{"compound": "Ge1 O4 Si1", "space_group": "P2_1, No. 4", "system": "(001) surface plane, film thickness 14.3 Å", "method": "HSE06@PBE", "ionisation energy [eV]": 9.51}
{"compound": "rhombohedral GeTe", "experiment": "Poisson's ratio 0.27 (resonant ultrasound spectroscopy at room temperature), longitudinal speed of sound 2.98 km/s (polycrystal, 300 K, resonant ultrasound), transverse speed of sound 1.74 km/s (polycrystal, 300 K, resonant ultrasound), Debye temperature 166 K (calorimetric, from liquid-helium-range heat capacity)", "method": "PET-OMAD-S (machine-learned potential)", "elastic modulus C44 [GPa]": 41.63, "Poisson's ratio (Voigt–Reuss–Hill average)": 0.224, "speed of sound (longitudinal, polycrystalline) [km/s]": 3.461, "speed of sound (shear waves, polycrystal) [km/s]": 2.065, "elastic-constant Debye temperature T_D [K]": 229.4}
{"compound": "Al1 Ga1 N2", "space_group": "Pmn2_1, No. 31", "system": "(100) surface plane, film thickness 7.9 Å", "method": "DFT-PBEsol", "calculated minimum vertical band gap [eV]": 2.221}
{"compound": "In1 N2 Sc1", "space_group": "C2/m, No. 12", "system": "(100) surface plane, film thickness 14.5 Å", "method": "rev-vdW-DF2", "work function Φ [eV]": 4.15}
{"compound": "ZrSiC2", "space_group": "P63mc", "system": "Sc substituting for Zr, 25% Sc", "method": "PBEsol0", "remark": "doubtful: the moment doesn't fit the electron count, so bands are partly filled on this k-mesh", "total spin moment per cell [μ_B]": 0.520, "maximum spin magnetic moment on a single atom [μ_B]": 0.317}
{"compound": "face-centered cubic Pt", "system": "(001) surface plane, film thickness 9.8 Å", "method": "DFT-PBEsol", "density of electronic states g(E) within roughly 0.2 eV on either side of the Fermi level [states/eV per atom]": 1.770}
{"compound": "TiO2(B)", "space_group": "C2/m, No. 12", "system": "(100) surface plane, film thickness 11.6 Å", "experiment": "TiO2 (rutile, P42/mnm): mean surface energy 2.2 J/m² (anhydrous surface)", "method": "SevenNet-l3i5 (machine-learned potential)", "E_surf [J/m²]": 0.69}
{"compound": "Al1 In4 N2 Sb3", "space_group": "R3m, No. 160", "system": "(11-20) surface plane, film thickness 4.1 Å", "method": "PET-MAD-S 1.6 (machine-learned potential)", "E_surf [J/m²]": 0.19}
{"compound": "Eu1 Mg1", "space_group": "Pm-3m, No. 221", "method": "DFT-PBE", "total magnetic moment per atom [μB/atom]": 3.58}
{"compound": "kyanite (Al2SiO5)", "system": "neutral O-site vacancy (V_O) (site 5 of 10), 32-atom supercell", "method": "DFT-PBEsol", "average nearest-neighbor outward relaxation at the defect site [Å]": -0.019, "largest displacement magnitude among host-lattice atoms [Å]": 0.068}
{"compound": "As1 Ga3 Sb2", "space_group": "P3m1, No. 156", "system": "(11-20) surface plane, film thickness 4.3 Å", "method": "DFT-PBE", "ionisation energy [eV]": 4.98}
{"compound": "In1 N4 Sc1 Y2", "space_group": "Cm, No. 8", "method": "DFT-PBE", "calculated minimum vertical band gap [eV]": 1.370}